Compound; Symmetry; System; measured; Method; Remark; Result
C8H7Cl4N2O2; P2_1/m; under an applied pressure of 4.5 GPa; C8H7Cl4N2O2 (P21/m): a = 3.793, b = 16.716, c = 8.855 Å (single crystal, 100 K, single-crystal X-ray diffraction, on the paper's own axes); r2SCAN+D3(BJ); -; "lattice parameter a 3.496 Å; lattice constant b 15.97 Å; lattice parameter c 8.394 Å; crystal density 2.211 g/cc; average nearest-neighbor distance ⟨d_NN⟩ 1.264 Å; longest H–neighbour distance in the first coordination sphere 1.088 Å"
Mn2Fe3Pt3; R3m; under an applied pressure of 3 GPa; -; GGA-PBEsol; doubtful: the run may have ended in a false, metastable or unconverged electronic or spin state; "lattice parameter a 2.697 Å; lattice parameter c 50.48 Å; crystal density 13.52 g/cc; average nearest-neighbor distance ⟨d_NN⟩ 2.582 Å; shortest Pt–neighbor distance in the first coordination shell 2.632 Å; longest Pt–neighbour distance in the first coordination sphere 2.697 Å"
molybdenum ditelluride; P-6m2; under an applied pressure of 2 GPa; MoTe2 (hexagonal, P63/mmc) at ambient pressure: density = 7.7 g/cm³ (298 K); r2SCAN+rVV10; -; "lattice parameter a 3.510 Å; lattice parameter c 21.35 Å; crystal density 7.677 g/cc; average nearest-neighbor distance ⟨d_NN⟩ 2.712 Å; average nearest-neighbor distance at the 3-coordinate Te site 2.712 Å"
Ba4YSbO8; Cmmm; -; -; r²SCAN; -; "lattice parameter a 5.933 Å; lattice constant b 13.51 Å; lattice parameter c 5.961 Å; crystal density 6.172 g/cc; average nearest-neighbor distance ⟨d_NN⟩ 2.226 Å"
Mg3CdZn3O7; R3m; -; -; r²SCAN; -; "lattice parameter a 3.260 Å; lattice parameter c 56.70 Å; crystal density 4.710 g/cc; average nearest-neighbor distance ⟨d_NN⟩ 1.979 Å; shortest O–neighbor distance in the first coordination shell 1.948 Å; longest O–neighbour distance in the first coordination sphere 2.213 Å"
ordered AlP0.2Sb0.8; R3m; (0001)-plane biaxial strain: +0.5%; -; HSE; -; "lattice parameter a 4.285 Å; lattice parameter c 52.19 Å; crystal density 3.918 g/cc; average nearest-neighbor distance ⟨d_NN⟩ 2.581 Å; shortest Al–neighbor distance in the first coordination shell 2.375 Å; longest Al–neighbour distance in the first coordination sphere 2.666 Å"
ordered Ba0.25Sr0.75PtTe; C2/m; -0.5% [010] uniaxial strain; -; r²SCAN; -; "lattice parameter a 19.43 Å; lattice constant b 4.598 Å; lattice parameter c 8.025 Å; crystal density 8.598 g/cc; average nearest-neighbor distance ⟨d_NN⟩ 2.917 Å; shortest Ba–neighbor distance in the first coordination shell 3.497 Å"
CsPH; P1; -; -; HSE; -; "lattice parameter a 5.561 Å; lattice constant b 6.559 Å; lattice parameter c 6.564 Å; crystal density 2.750 g/cc; average nearest-neighbor distance ⟨d_NN⟩ 1.967 Å"
ScNi5; P6/mmm; -; a = 4.69, c = 3.887 Å (diffraction); GGA-PBEsol; -; "lattice parameter a 4.676 Å; lattice parameter c 3.905 Å; crystal density 7.601 g/cc; average nearest-neighbor distance ⟨d_NN⟩ 2.410 Å; shortest Ni–neighbor distance in the first coordination shell 2.338 Å; longest Ni–neighbour distance in the first coordination sphere 2.374 Å"
ordered Ge1.5Si0.5C3; R3m; -; -; r2SCAN+rVV10; -; "lattice parameter a 2.857 Å; lattice parameter c 45.85 Å; crystal density 4.888 g/cc; average nearest-neighbor distance ⟨d_NN⟩ 1.759 Å"
Cs2KTiF6; Fm-3m; -; a = 9.115 Å (diffraction); r²SCAN; -; "lattice parameter a 9.095 Å; crystal density 4.122 g/cc; average nearest-neighbor distance ⟨d_NN⟩ 2.290 Å; shortest Ti–neighbor distance in the first coordination shell 1.983 Å; longest Ti–neighbour distance in the first coordination sphere 1.983 Å"
ordered Ba0.5Sr0.5Sc2O4; P-31m; -; -; HSE; -; "lattice parameter a 5.788 Å; lattice parameter c 8.081 Å; crystal density 3.773 g/cc; average nearest-neighbor distance ⟨d_NN⟩ 2.080 Å"
MgHg2S3; Cc; -; -; HSE; -; "lattice parameter a 7.141 Å; lattice constant b 12.37 Å; lattice parameter c 7.165 Å; crystal density 5.814 g/cc; average nearest-neighbor distance ⟨d_NN⟩ 2.489 Å; conventional-cell β 109.6 degrees"
Sr2FeIr4Ge3; P-4m2; +0.75% [110] uniaxial strain; -; GGA-PBEsol; -; "lattice parameter a 4.212 Å; lattice parameter c 10.28 Å; crystal density 11.09 g/cc; average nearest-neighbor distance ⟨d_NN⟩ 2.630 Å; shortest Fe–neighbor distance in the first coordination shell 2.480 Å; longest Fe–neighbour distance in the first coordination sphere 2.480 Å"
bismuth trioxide; P-42_1c; (001)-plane biaxial strain: +0.5%; "unstrained Bi2O3 (β, P-421c): a = 7.743, c = 5.631 Å; unstrained Bi2O3 (β, tetragonal, P-421c): density = 9.14 g/cm³"; r²SCAN; -; "lattice parameter a 7.890 Å; lattice parameter c 5.616 Å; crystal density 8.851 g/cc; average nearest-neighbor distance ⟨d_NN⟩ 2.122 Å; shortest O–neighbor distance in the first coordination shell 2.117 Å; longest O–neighbour distance in the first coordination sphere 2.375 Å"
Ag5SbS4; C2/m; -2% [100] uniaxial strain; unstrained Ag5SbS4 (stephanite, orthorhombic, Cmc21): density = 6.25 g/cm³; r²SCAN; -; "lattice parameter a 15.72 Å; lattice constant b 3.951 Å; lattice parameter c 6.631 Å; crystal density 6.525 g/cc; average nearest-neighbor distance ⟨d_NN⟩ 2.548 Å; shortest S–neighbor distance in the first coordination shell 2.445 Å"